rock-salt MgO, Zn-on-Mg substitution, 1 in 27 by HSE06@PBE -> theoretical largest gap near E_F 6.415 eV, theoretical gap between the highest occupied and lowest unoccupied levels 6.415 eV [observed: undoped MgO (Fm-3m): band gap 7.8 eV]
tetragonal Ga2 In1 N3 [I-4m2, no. 119], under +2% of biaxial strain in the (001) plane (on the ordered crystal's own axes) by DFT-r2SCAN -> theoretical largest gap near E_F 1.037 eV, theoretical gap between the highest occupied and lowest unoccupied levels 1.037 eV
rhombohedral Al2 O6 Pb1 Sn1 [R3, no. 146] by revPBE+D3(BJ) (remark: doubtful) -> theoretical largest gap near E_F 1.269 eV
Zn2SSe [P-4m2] by HSE06@PBE -> theoretical largest gap near E_F 2.508 eV, theoretical gap between the highest occupied and lowest unoccupied levels 2.508 eV
monoclinic ordered Ge1.5Si1.5N4 [C2, no. 5], Sb-on-Ge substitution (site 1 of 2), 1 in 6 by PBEsol0 (remark: doubtful: the moment doesn't fit the electron count, so bands are partly filled on this k-mesh) -> theoretical largest gap near E_F 1.812 eV, theoretical gap between the highest occupied and lowest unoccupied levels 0.000 eV, cell spin magnetic moment 0.750 Bohr magnetons, largest local magnetic moment (spin contribution) 0.144 Bohr magnetons
rhombohedral Ag1 F4 Y1 [R-3m, no. 166], neutral Ag vacancy, 24-atom cell by DFT-HSE06 -> theoretical largest gap near E_F 4.105 eV, theoretical gap between the highest occupied and lowest unoccupied levels 0.159 eV, cell spin magnetic moment 1 Bohr magnetons, largest local magnetic moment (spin contribution) 0.241 Bohr magnetons
2H-WSe2, under +2.4% of biaxial strain in the (0001) plane by PBE+D3(BJ) -> theoretical largest gap near E_F 0.857 eV, theoretical gap between the highest occupied and lowest unoccupied levels 0.857 eV [observed: unstrained WSe2 (P63/mmc): band gap 1.22 eV (indirect)]
Na2GeO3 [Cmc21] by DFT (LDA) -> theoretical largest gap near E_F 2.921 eV, theoretical gap between the highest occupied and lowest unoccupied levels 2.921 eV